MgAg2SnS4 in P-42m, no. 111, under biaxial strain of -1% in the (001) plane; rVV10; average volume per atom: 24 Å3/atom
Mn in R-3m, +1% biaxial strain in the (0001) plane; MEAM (force field); average volume per atom: 13 Å3/atom [experiment: unstrained Mn (I-43m): volume 12.20 Å³/atom (diffraction)]